Computed values

- Cu2SiS3 in Imm2: r2SCAN lattice constant a 3.634 Å, lattice constant b 10.92 Å, lattice constant c 5.274 Å, density 3.990 g/cm³, mean distance to the nearest neighbour 2.182 Å [measured: Cu2SiS3 (hexagonal, P63mc): density = 3.89 g/cm³ (high-temperature modification, from X-ray cell)]
- KMgCuS2 in P2/c, at 1.5 GPa: r2SCAN lattice constant a 7.107 Å, lattice constant b 5.383 Å, lattice constant c 6.171 Å, density 2.855 g/cm³, mean distance to the nearest neighbour 2.419 Å
- Pd2La2Si in Immm, no. 71: r2SCAN lattice constant a 4.528 Å, lattice constant b 5.674 Å, lattice constant c 8.683 Å, density 7.723 g/cm³, mean distance to the nearest neighbour 2.803 Å
- Ni2RuFeY4 in I4/mmm, no. 139, -1.5% biaxial strain in the (110) plane: r2SCAN lattice constant a 4.776 Å, lattice constant c 13.11 Å, density 6.999 g/cm³, mean distance to the nearest neighbour 2.889 Å, shortest distance from Fe to its first shell of neighbours 2.888 Å, longest distance from Fe to its first shell of neighbours 2.888 Å
- Ni2HfSi2 in I4/mmm, no. 139, at 10 GPa: r2SCAN lattice constant a 3.656 Å, lattice constant c 9.520 Å, density 9.191 g/cm³, mean distance to the nearest neighbour 2.336 Å, shortest distance from Hf to its first shell of neighbours 2.821 Å, longest distance from Hf to its first shell of neighbours 3.001 Å
- H2HgNCl in Pmma, no. 51, -1% uniaxial strain along [010]: HSE06+D3 lattice constant a 6.798 Å, lattice constant b 4.341 Å, lattice constant c 5.106 Å, density 5.556 g/cm³, mean distance to the nearest neighbour 1.488 Å, shortest distance from Hg to its first shell of neighbours 2.086 Å [measured: unstrained H2HgNCl (phase not stated): density = 5.7 g/cm³ (293 K)]
- rock-salt MgSe in Fm-3m: r2SCAN lattice constant a 5.472 Å, density 4.186 g/cm³, mean distance to the nearest neighbour 2.736 Å, mean distance from Se to its 6 nearest neighbours 2.736 Å [measured: a = 5.462 Å (rock salt), density = 4.2 g/cm³ (rock salt)]
- NbTaSnO6 in Cm, no. 8, +1% biaxial strain in the (001) plane: HSE06 lattice constant a 10.05 Å, lattice constant b 3.877 Å, lattice constant c 7.659 Å, density 5.962 g/cm³, mean distance to the nearest neighbour 1.904 Å, shortest distance from Sn to its first shell of neighbours 2.181 Å
- MoNbTi2N4 in P-6m2, no. 187: r2SCAN lattice constant a 2.902 Å, lattice constant c 11.06 Å, density 7.013 g/cm³, mean distance to the nearest neighbour 2.161 Å
- SrAg2GaSn in C2: r2SCAN lattice constant a 6.371 Å, lattice constant b 11.61 Å, lattice constant c 4.411 Å, density 6.938 g/cm³, mean distance to the nearest neighbour 2.798 Å, mean distance from Sn to its 8 nearest neighbours 2.986 Å
- WTiGe2 in P-6m2: r2SCAN lattice constant a 3.029 Å, lattice constant c 7.970 Å, density 9.882 g/cm³, mean distance to the nearest neighbour 2.637 Å
- YSc2InN4 in P4mm, +1.5% biaxial strain in the (001) plane: r2SCAN lattice constant a 3.344 Å, lattice constant c 9.229 Å, density 5.628 g/cm³, mean distance to the nearest neighbour 2.234 Å, shortest distance from In to its first shell of neighbours 2.283 Å, longest distance from In to its first shell of neighbours 2.496 Å
- ZnCd5Se3Te3 in P3m1, no. 156: r2SCAN lattice constant a 4.429 Å, lattice constant c 21.82 Å, density 5.587 g/cm³, mean distance to the nearest neighbour 2.655 Å
- scheelite-type BaMoO4 in I41/a: r2SCAN lattice constant a 5.616 Å, lattice constant c 12.76 Å, density 4.908 g/cm³, mean distance to the nearest neighbour 1.935 Å, shortest distance from Ba to its first shell of neighbours 2.750 Å, longest distance from Ba to its first shell of neighbours 2.788 Å [measured: a = 5.585, c = 12.829 Å (298 K, diffraction), density = 4.975 g/cm³ (298 K)]
- IrCo3Nb4 in I4/mmm, no. 139, -1.5% uniaxial strain along [110]: r2SCAN lattice constant a 5.577 Å, lattice constant c 7.422 Å, density 10.66 g/cm³, mean distance to the nearest neighbour 2.689 Å, shortest distance from Co to its first shell of neighbours 2.689 Å, longest distance from Co to its first shell of neighbours 2.789 Å
- Pd2LaBaSb2 in P-3m1, no. 164: r2SCAN lattice constant a 4.607 Å, lattice constant c 9.115 Å, density 7.261 g/cm³, mean distance to the nearest neighbour 2.933 Å